Computed values

MgAl3GeN5 (Pmn21), (100) surface by r²SCAN -> specific surface energy 2.2 J/m2
Nb6V3O11 (P-3m1) by r²SCAN+U -> bulk modulus B0 101 GPa
NbGeSb (P4/nmm), spin-orbit: if heavy by the bands' velocities (r²SCAN, with PBEsol's spin-orbit correction) -> plasma energy ħω_p calculated with r2SCAN, including any SOC shift 1.95 eV
Sc2CoBe3 (R-3m) by r²SCAN -> calculated band gap 0.0 eV
Au5Si3 (C2/m) by r²SCAN -> crystal density 12.03 g/cc, decomposition energy ΔEd (compound minus competing phases) 63 meV atom⁻¹, cohesive energy per atom 3.82 eV/atom, density of states at the Fermi level 0.24 per eV per atom
B1 HfN by GGA-PBEsol -> ρel-ph (T = 300 K, lowest-resistivity direction) 11.00 uOhm cm, electrical resistivity anisotropy ratio (max/min) 1.00, phonon contribution to the electrical resistivity at 77 K (Ziman formula) 1.39 uOhm cm, temperature coefficient of the phonon-limited resistivity at 300 K 0.416 % per K, Drude scattering time τ at 300 K 5.1 fs, DFT-PBEsol intraband plasma frequency 9.32 eV; vs measured: HfN (Fm-3m): plasma energy 8.09 eV (film, 295 K, Drude-Lorentz fit to published optical spectra)
KZr2Ni2Bi3 (P-3m1) by r²SCAN -> crystal density 7.86 g/cc, decomposition energy ΔEd (compound minus competing phases) 120 meV atom⁻¹, cohesive energy per atom 3.95 eV/atom, density of states at the Fermi level 0.34 per eV per atom
MgAl2B2 (P-3m1) by r²SCAN+rVV10 -> volume 13 A^3/atom
Zn2BiSb3 (P21/c) by r²SCAN -> crystal density 6.11 g/cc, cohesive energy per atom 2.18 eV/atom
Sc2SnSe4 (Cmcm) by r²SCAN+rVV10 -> bulk modulus B0 59 GPa
BaIn4Te7 (Pmn21) by an independent-particle absorption spectrum (r²SCAN+rVV10, shifted to HSE06's gap) -> photon energy at α = 1 × 10⁴ cm⁻¹ 1.76 eV, long-wavelength birefringence in the independent-particle approximation 0.250, spread of the absorption onset energy E_onset between polarisations 0.31 eV, zero-frequency IPA refractive index n(0) 2.88, ion-clamped dielectric constant within the independent-particle approximation (IPA) 8.32, maximum theoretical power conversion efficiency (PCE) of a solar absorber layer 50 nm thick 13.0 %
Au8Si3 (Ibam) by r²SCAN -> ΔEf 0.2 eV/atom